{"formula": "CdZnSeS", "sg": "Pmm2", "case": "(001)-plane biaxial strain: -3%", "xc": "GW (G₀W₀@PBE)", "theoretical E_gap [eV]": 1.6, "measured": "Cd0.5Zn0.5S0.5Se0.5 (wurtzite, P63mc): band gap = 2.43 eV (film, 300 K, optical transmission)"}
{"formula": "HfSnS4", "case": "sheet", "xc": "rSCAN", "theoretical E_gap [eV]": 0.7}
{"formula": "CdMn2O3", "sg": "C2/m", "case": "spin polarization neglected", "xc": "rSCAN", "theoretical E_gap [eV]": 0.0}
{"formula": "W2MoVS8", "sg": "Pmm2", "case": "(010)-plane biaxial strain: +0.75%", "xc": "r2SCAN", "theoretical E_gap [eV]": 0.0}
{"formula": "Al3GaSb4", "sg": "P-43m", "case": "-2% biaxial strain in the (001) plane", "xc": "HSE06@PBE", "theoretical E_gap [eV]": 1.0}
{"formula": "rock-salt LaP", "case": "(001)-plane biaxial strain: -1.2%", "xc": "r2SCAN", "remark": "doubtful: so small a gap may close between the k-points", "theoretical E_gap [eV]": 0.0}
{"formula": "hexagonal Ge2Sb2Te5", "sg": "P-3m1", "case": "pressurized to 4.5 GPa", "xc": "PBE0", "remark": "doubtful: the run may have ended in a false, metastable or unconverged electronic or spin state", "theoretical E_gap [eV]": 0.6, "measured": "Ge2Sb2Te5 (hexagonal, P-3m1) at ambient pressure: optical gap = 0.5 eV"}
{"formula": "MgZnO2", "sg": "P-4m2", "case": "+2.4% (001) biaxial strain, out-of-plane dimension fixed", "xc": "optB88-vdW", "theoretical E_gap [eV]": 1.9, "measured": "MgZnO2 (alloy, P63mc): band gap = 4.5 eV (film)"}